r²SCAN gives NaSiBO<sub>4</sub> (P6<sub>3</sub>) a shear elastic modulus of 74.6 GPa, an E-modulus of 176 GPa, a ν of 0.18, a density of 2.92 g/cm³, a bulk modulus of 92.3 GPa and a universal anisotropy index A^U of 0.04.

r²SCAN predicts that LaRhAs (I41md) has a shear elastic modulus of 31.8 GPa, an E-modulus of 87.2 GPa, a ν of 0.37, a density of 7.96 g/cm³, a bulk modulus of 112 GPa and a universal anisotropy index A^U of 0.10.

r2SCAN+rVV10 gives La<sub>4</sub>BiSb<sub>3</sub> (I4/mmm) a shear elastic modulus of 32.9 GPa, an E-modulus of 82.6 GPa, a ν of 0.26, a density of 6.66 g/cm³, a bulk modulus of 56.3 GPa and a universal anisotropy index A^U of 1.5.

r²SCAN gives LaMgIr (Pnma) a shear elastic modulus of 29.5 GPa, an E-modulus of 79.1 GPa, a ν of 0.34, a density of 8.78 g/cm³, a bulk modulus of 82.8 GPa and a universal anisotropy index A^U of 0.30.

As measured, ZnGa2Se4 (I-4) has a density of 5.21 g/cm³ (defect chalcopyrite, structure type marked uncertain). As measured, ZnGa2Se4 (defect stannite, I-42m) has a bulk modulus of 47 GPa (powder, 300 K, high-pressure X-ray diffraction). r²SCAN gives defect chalcopyrite zinc gallium selenide a shear elastic modulus of 27.6 GPa, an E-modulus of 68.6 GPa, a ν of 0.24, a density of 5.10 g/cm³, a bulk modulus of 44.3 GPa and a universal anisotropy index A^U of 0.82.

r²SCAN gives Hf<sub>3</sub>ZnC<sub>2</sub> (P6<sub>3</sub>/mmc) a shear elastic modulus of 104 GPa, an E-modulus of 254 GPa, a ν of 0.23, a density of 11.5 g/cm³, a bulk modulus of 152 GPa and a universal anisotropy index A^U of 0.34.

r2SCAN+rVV10 predicts that Pr<sub>2</sub>BiN (P4/nmm) has a shear elastic modulus of 24.2 GPa, an E-modulus of 64.9 GPa, a ν of 0.34, a density of 7.88 g/cm³, a bulk modulus of 66.3 GPa and a universal anisotropy index A^U of 5.1.

r2SCAN+U predicts that Mn<sub>3</sub>NbO<sub>8</sub> (Cc) has a shear elastic modulus of 63.0 GPa, an E-modulus of 162 GPa, a ν of 0.29, a density of 4.77 g/cm³, a bulk modulus of 127 GPa and a universal anisotropy index A^U of 0.32.

r2SCAN+U gives double perovskite Ca<sub>2</sub>FeSbO<sub>6</sub> a shear elastic modulus of 90.5 GPa, an E-modulus of 231 GPa, a ν of 0.27, a density of 5.03 g/cm³, a bulk modulus of 170 GPa and a universal anisotropy index A^U of 0.05.

r²SCAN predicts that ZrNiP (P6<sub>3</sub>/mmc) has a shear elastic modulus of 104 GPa, an E-modulus of 262 GPa, a ν of 0.26, a density of 6.80 g/cm³, a bulk modulus of 181 GPa and a universal anisotropy index A^U of 0.11.

r²SCAN predicts that Y<sub>2</sub>Pd<sub>3</sub>PtAl<sub>2</sub> (P3m1) has a shear elastic modulus of 41.2 GPa, an E-modulus of 111 GPa, a ν of 0.34, a density of 8.28 g/cm³, a bulk modulus of 116 GPa and a universal anisotropy index A^U of 0.06.

r²SCAN gives HfZr<sub>3</sub>Sb<sub>2</sub>As<sub>2</sub> (P3m1) a shear elastic modulus of 63.8 GPa, an E-modulus of 162 GPa, a ν of 0.27, a density of 7.90 g/cm³, a bulk modulus of 115 GPa and a universal anisotropy index A^U of 1.0.

r²SCAN gives Cu<sub>10</sub>Te<sub>4</sub>S<sub>13</sub> (Cm) a shear elastic modulus of 22.2 GPa, an E-modulus of 57.1 GPa, a ν of 0.29, a density of 4.76 g/cm³, a bulk modulus of 43.4 GPa and a universal anisotropy index A^U of 0.65.

r²SCAN predicts that Ti<sub>2</sub>CrAg (P4/mmm) has a shear elastic modulus of 48.5 GPa, an E-modulus of 127 GPa, a ν of 0.31, a density of 6.60 g/cm³, a bulk modulus of 108 GPa and a universal anisotropy index A^U of 2.0.

r²SCAN gives L12 Cu3Al (Pm-3m) a shear elastic modulus of 44.7 GPa, a ν of 0.37, a density of 7.48 g/cm³, a bulk modulus of 152 GPa, a universal anisotropy index A^U of 8.3 and a bulk/shear modulus ratio of 3.39.

r²SCAN predicts that CoPdSb<sub>4</sub> (P2/m) has a shear elastic modulus of 48.1 GPa, an E-modulus of 124 GPa, a ν of 0.29, a density of 8.21 g/cm³, a bulk modulus of 99.2 GPa and a universal anisotropy index A^U of 2.2.

r2SCAN+rVV10 predicts that K<sub>2</sub>YInCl<sub>6</sub> (R3) has a shear elastic modulus of 4.2 GPa, an E-modulus of 11.5 GPa, a ν of 0.39, a density of 2.55 g/cm³, a bulk modulus of 14.0 GPa and a universal anisotropy index A^U of 2.0.

r²SCAN predicts that La2MgNi4Ge3 (P-4m2) has a shear elastic modulus of 36.9 GPa, an E-modulus of 99.5 GPa, a ν of 0.35, a density of 7.19 g/cm³, a bulk modulus of 108 GPa and a universal anisotropy index A^U of 0.73.

r²SCAN gives Tb2Cu(SO4)2(TeO3)2 (P-1) a shear elastic modulus of 35.9 GPa, an E-modulus of 89.6 GPa, a ν of 0.25, a density of 5.45 g/cm³, a bulk modulus of 57.7 GPa and a universal anisotropy index A^U of 0.71.

r²SCAN gives Zr2CuP (Amm2) a shear elastic modulus of 90.3 GPa, an E-modulus of 226 GPa, a ν of 0.25, a density of 6.73 g/cm³, a bulk modulus of 152 GPa and a universal anisotropy index A^U of 0.40.

r²SCAN predicts that Nb<sub>5</sub>MoSb<sub>2</sub> (P-4m2) has a shear elastic modulus of 97.9 GPa, an E-modulus of 251 GPa, a ν of 0.28, a density of 9.26 g/cm³, a bulk modulus of 190 GPa and a universal anisotropy index A^U of 0.19.

r²SCAN predicts that Ti3Ga3Al2 (Pmmm) has a shear elastic modulus of 81.2 GPa, an E-modulus of 198 GPa, a ν of 0.22, a density of 5.42 g/cm³, a bulk modulus of 118 GPa and a universal anisotropy index A^U of 0.15.

r2SCAN+rVV10 gives GaAlSbAs (R3m) a shear elastic modulus of 37.0 GPa, an E-modulus of 92.7 GPa, a ν of 0.25, a density of 4.72 g/cm³, a bulk modulus of 62.5 GPa and a universal anisotropy index A^U of 0.45.

r2SCAN+rVV10 predicts that Sc<sub>2</sub>SnTe<sub>4</sub> (C2/m) has a shear elastic modulus of 21.1 GPa, an E-modulus of 53.7 GPa, a ν of 0.27, a density of 5.37 g/cm³, a bulk modulus of 39.2 GPa and a universal anisotropy index A^U of 0.11.